According to r²SCAN, Zn3Fe (Pm-3m, No. 221) has a maximum local magnetic moment of 2.55 μB, a magnetization of 0.50 T, an abs((N_↑ − N_↓)/(N_↑ + N_↓)) at EF of 26 % and a magnetic energy difference ΔE = E_other − EFM (lowest-energy other order) of 39.1 meV per magnetic atom.
At the PBE level, Fe3Mn3MgSiP3 (P-6m2, No. 187) shows a volume per atom of 12.2 Å³ per atom.
At the r²SCAN level, Pb5Ti3Ba (P6/mmm, No. 191) (spin polarization neglected) shows an enthalpy of formation of -0.25 eV per atom.
At the DD-RSH-CAM with spin-orbit coupling level, In2Se2S (R3m) shows a theoretical DD-RSH-CAM Eg(min. direct) − Eg(fundamental) of 0.00 eV.
According to PBE, LiGaO2 (I41/amd) has a B0 of 124 GPa.
At the r²SCAN level, Nb2SrO6 (Pmm2, No. 25) shows an enthalpy of formation of -3.09 eV per atom.
According to r²SCAN, Ir3OsNi2 (P4/mmm, No. 123) has a B0 of 307 GPa.
According to r²SCAN, Rh8Fe (P-3m1, No. 164) has an enthalpy of formation of -0.01 eV per atom.
According to r²SCAN, Fe3Al2Cr3O12 (R3) has an elastic shear modulus of 113 GPa and an elastic modulus of 291 GPa.
At the r²SCAN level, Sc5Co2In4 (Pbam) (remark: the magnetic order is undecided) shows a maximum local magnetic moment of 1.04 μB, a magnetization of 0.00 T, an abs((N_↑ − N_↓)/(N_↑ + N_↓)) at EF of 0.0 % and a magnetic energy difference ΔE = E_other − EFM (lowest-energy other order) of -10 meV per magnetic atom.
At the r²SCAN level, Ni3CsSe4 (P6/mmm, No. 191) shows a volume per atom of 26.2 Å³ per atom.
At the r²SCAN level, VLiO2 (Cm, No. 8) (spin polarization neglected) shows a volume per atom of 8.4 Å³ per atom.
At the r²SCAN level, hexagonal close-packed Li shows a volume per atom of 21.0 Å³ per atom. Measurements on Li (P63/mmc) find a volume of 21.34 Å³/atom (78 K, diffraction).
According to r²SCAN, BeB2Se4 (I-4) has a B0 of 79 GPa.
At the r²SCAN level, C14 Ni3Nb2Si shows a maximum local magnetic moment of 0.56 μB, a magnetization of 0.46 T and an abs((N_↑ − N_↓)/(N_↑ + N_↓)) at EF of 16 %.
At the HSE06 level, PdK2I2Br4 (C2/m, No. 12) shows a theoretical smallest direct band-gap energy Eg,dir of 1.32 eV.